- B20 NiSi (P213): PET-MAD-S 1.6 (machine-learned potential) average volume per atom 11.2 Å³/atom; vs measured: NiSi (Pnma): volume 12.15 Å³/atom (diffraction)
- TiSSe, isolated sheet, -1.5% uniaxial strain in its plane, at right angles to a shortest lattice vector: PBEsol mean density of states in a window of roughly ±0.2 eV centred on EF 0.281 states/eV per atom, energy difference ΔE with respect to the unstrained lattice 1.571 meV per atom, uniaxial membrane stress (negative in compression) -0.949 N/m